According to DFT-r2SCAN, TiCuSn<sub>4</sub> (P4/mcc, No. 124) has a net spin moment of 0.19 μB per atom. According to DFT-r2SCAN, Ce<sub>2</sub>ZrTiN<sub>5</sub> (Cmc2<sub>1</sub>, No. 36) has a net spin moment of 0.00 μB per atom. According to DFT-r2SCAN, L21 Ni<sub>2</sub>MnIn has a net spin moment of 1.21 μB per atom. Measurements on Ni2MnIn (Fm-3m) find a saturation moment per atom of 1.085 μB (low-temperature magnetization). At the r2SCAN+rVV10 level, NaAg<sub>2</sub>OsCl<sub>8</sub> (P2/m, No. 10) shows a net spin moment of 0.00 μB per atom. At the r2SCAN+U level, RaVSi<sub>2</sub>O<sub>7</sub> (I4/mmm, No. 139) shows a net spin moment of 0.00 μB per atom. According to r2SCAN+U, Ra<sub>2</sub>CuO<sub>3</sub> (Immm, No. 71) has a net spin moment of 0.00 μB per atom. At the DFT-r2SCAN level, Ba<sub>3</sub>LaRh<sub>2</sub>O<sub>9</sub> (P-3m1, No. 164) shows a net spin moment of 0.20 μB per atom. At the DFT-r2SCAN level, FeRu2Ir9 (P4/mmm) shows a net spin moment of 0.00 μB per atom. At the r2SCAN+rVV10 level, SbP<sub>2</sub>O<sub>6</sub>F<sub>2</sub> (P-3, No. 147) shows a net spin moment of 0.00 μB per atom. At the r2SCAN+rVV10 level, manganese diselenide (Cmce, No. 64) shows a net spin moment of 1.00 μB per atom. Experiment gives MnSe2 (P-3m1) a saturation moment per atom of 1.3 μB (monolayer, film, approximate, MBE-grown on GaSe-seeded GaAs). According to DFT-r2SCAN, Sr<sub>2</sub>CaGa (I-4, No. 82) has a net spin moment of 0.12 μB per atom. At the DFT-r2SCAN level, Cr<sub>4</sub>GeAsN<sub>2</sub> (P-6m2, No. 187) shows a net spin moment of 0.00 μB per atom. According to DFT-r2SCAN, VMn<sub>2</sub>Rh<sub>3</sub> (Pmmm, No. 47) has a net spin moment of 0.08 μB per atom. At the r2SCAN+rVV10 level, C<sub>5</sub>H<sub>9</sub>Br<sub>4</sub>FeN<sub>2</sub> (P2<sub>1</sub>, No. 4) shows a net spin moment of 0.00 μB per atom. According to DFT-r2SCAN, Ti<sub>4</sub>Cr<sub>4</sub>Si<sub>7</sub> (I4/mmm, No. 139) has a net spin moment of 0.00 μB per atom. According to r2SCAN+U, SrBiFeTiO6 (R3) has a net spin moment of 0.00 μB per atom. According to r2SCAN+U, α-sodium manganese dioxide (C2/m, No. 12) has a net spin moment of 0.00 μB per atom. According to r2SCAN+U+rVV10, KAg<sub>2</sub>MnBr<sub>6</sub> (P1, No. 1) has a net spin moment of 0.00 μB per atom. At the DFT-r2SCAN level, SRO (Cmcm, No. 63) shows a net spin moment of 0.00 μB per atom. In experiments on SrRuO3 (orthorhombic perovskite, Pnma), the saturation moment per atom is 0.32 μB (single crystal, magnetization). At the DFT-r2SCAN level, TaMn<sub>4</sub>Al (F-43m, No. 216) shows a net spin moment of 0.00 μB per atom. At the r2SCAN+U level, In<sub>3</sub>PuBr<sub>6</sub> (P2<sub>1</sub>/c, No. 14) shows a net spin moment of 0.50 μB per atom. At the DFT-r2SCAN level, Zr3Au4Ga2 (C2/m) shows a net spin moment of 0.00 μB per atom. According to DFT-r2SCAN, CaRuO<sub>4</sub> (I4<sub>1</sub>/amd, No. 141) has a net spin moment of 0.00 μB per atom. According to DFT-r2SCAN, Mo4Cr2Zn3C3 (C2/c) has a net spin moment of 0.30 μB per atom.